AlGaB₂N₄ (space group P3m1); PBEsol; calculated band gap 2.86 eV
AlBaSiH (space group P3m1); GW (G0W0 from PBE) (remark: doubtful: the step to a band edge, which was taken from another method's bands, may not hold here); calculated band gap 0.97 eV
Al₂AsSb (space group P4̄m2); HSE06; calculated band gap 1.41 eV
CaZn3O4 (space group Amm2); PBEsol; calculated band gap 1.19 eV
ZnCdMgO₃ (space group P3̄m1), P3̄m1 atomic arrangement with 33% mixed pairs; GW (G0W0 from PBEsol); calculated band gap 2.26 eV
NbTaO₅ (space group I4mm); r2SCAN; calculated band gap 1.76 eV
HgAgSbS₃ (space group Cc); HSE06@PBE; calculated band gap 1.99 eV
TiSi₂O₆ (space group C222); HSE06; calculated band gap 5.80 eV
Mg2Cd2SeTe3 (space group Cm); HSE06@PBE; calculated band gap 1.97 eV
Cd₂BaP₂ (space group P3̄m1), with the lattice vectors of BaCd₂As₂; PBEsol; calculated band gap 0.34 eV [observed: unstrained Cd2BaP2 (P-3m1): band gap 1.46 eV (powder, photoluminescence)]
HgLi₃ (space group Fm3̄m), +1.6% equibiaxial strain in (110); r2SCAN; calculated band gap 0.00 eV
RbGeBrI₂ (space group Cm), +1.2% strain applied along the [001] axis; PBE0; calculated band gap 2.10 eV